Computed values

According to r2SCAN meta-GGA, MgCoC (space group P4/nmm) has a formation energy per atom of 0.28 eV/atom.

According to DD-RSH-CAM with spin-orbit coupling, CsMg(BF₄)₃ (space group R3̄) has a calculated bandgap of 15.44 eV.

At the r2SCAN+rVV10 level, CuInO(AsO₄) (space group C2/c) shows a calculated density of 5.51 g/cc, an E_compound − E_competing phases of 72 meV/atom and a cohesive energy (E_coh) of 4.39 eV/atom.

At the r2SCAN meta-GGA level, GaMo₃O₆ (space group R3̄) shows an atomic volume of 12.1 Å3/atom.

According to PBEsol+DMFT at 600 K with a fixed double counting, paramagnetic, NaCaFe₂Te₄ (space group P2/m) (double counting: fixed, bands: pbesol, kelvin: 600) has a paramagnetic DMFT band gap of 0.0 eV, a largest dynamically screened local magnetic moment along a single axis in the paramagnetic phase (DMFT) of 3.21 μB and a largest single-axis instantaneous local moment from dynamical mean-field theory of 3.28 μB.

According to r2SCAN+rVV10, cubic nickelous oxide has a largest atom-resolved magnetic moment of 1.57 μB, a saturation magnetization of 0.00 T and a ferromagnetic stabilization energy relative to the lowest competing magnetic order of -169 meV per magnetic atom. As measured, it has an ordered moment of 1.8 μB (for Ni, antiferromagnetic).

At the r2SCAN+rVV10 level, YC (space group C2/m) shows a formation energy per atom of -0.44 eV/atom.

At the r2SCAN+U level, CuCdFeSnO₅ (space group Pmn2₁) shows an atomic volume of 12.7 Å3/atom.

According to r2SCAN+rVV10, Bi₂AlO₅ (space group P1) has a magnetic moment of 0.00 Bohr magnetons per atom.

At the r2SCAN meta-GGA level, BaY2SnSe6 (space group P-62m) shows a formation energy per atom of -1.51 eV/atom.

According to r2SCAN+U, SrMnGa2O6 (space group C2/c) has an atomic volume of 12.9 Å3/atom.

At the r2SCAN meta-GGA level, Ba5CAs2 (space group I41/a) shows a calculated density of 3.74 g/cc, an E_compound − E_competing phases of 24 meV/atom, a cohesive energy (E_coh) of 3.79 eV/atom and a DOS at the Fermi level of 0.27 per eV per atom.

According to r2SCAN meta-GGA, BiGaO3 (space group Cmcm) has a calculated density of 9.09 g/cc, an E_compound − E_competing phases of 122 meV/atom and a cohesive energy (E_coh) of 4.31 eV/atom.

According to r2SCAN+rVV10, Au₅SbS₄ (space group P2₁/c) has a calculated density of 8.99 g/cc, an E_compound − E_competing phases of 58 meV/atom and a cohesive energy (E_coh) of 3.48 eV/atom.

According to r2SCAN+rVV10, Au₂O₃Se₃S (space group P1) has a formation energy per atom of -0.56 eV/atom.

According to r2SCAN meta-GGA, MgZnTc₂O₆ (space group R3) has an atomic volume of 10.6 Å3/atom.

According to r2SCANh, tetragonal diindium trisulfide has an atomic volume of 23.9 Å3/atom. Measurements on it find a volume of 23.49 Å³/atom (293 K, diffraction).

At the r2SCAN meta-GGA level, Mn₄GeSe₂ (space group P3̄m1) shows a largest atom-resolved magnetic moment of 4.20 μB, a saturation magnetization of 0.00 T and a ferromagnetic stabilization energy relative to the lowest competing magnetic order of -303 meV per magnetic atom.

At the r2SCAN meta-GGA level, MgSc₂GaZrN₅ (space group P3m1) shows a calculated density of 4.96 g/cc, an E_compound − E_competing phases of 68 meV/atom and a cohesive energy (E_coh) of 5.80 eV/atom.

According to DFT (PBEsol), the (001) surface of Mo₇ReSi₁₆ (space group P4/mmm) has a specific surface energy of 2.55 J m-2.

At the r2SCAN meta-GGA level, the (011̄8) surface of Na₂RuSbO₆ (space group R3̄) shows a specific surface energy of 0.76 J m-2.

According to r2SCAN+rVV10, RuPoBr₆ (space group R3) has a magnetic moment of 0.00 Bohr magnetons per atom.

At the HSE06 hybrid DFT level, MgB3N3Se (space group P-3) shows a calculated min. direct gap of 3.96 eV.

According to r2SCAN+rVV10, Zn₃SnSe₅ (space group R3m) has a calculated min. direct gap of 0.83 eV.